monoclinic La(SeO3)F [No. 14] | DFT-r2SCAN | calculated least direct gap: 4.86 eV
CaF2 [Fm-3m] | GW (G₀W₀@r2SCAN) | calculated least direct gap: 11.84 eV | quasiparticle weight at valence top: 0.81 | quasiparticle weight at conduction bottom: 0.89 [lab value: smallest direct gap = 12.1 eV (far-UV reflectance)]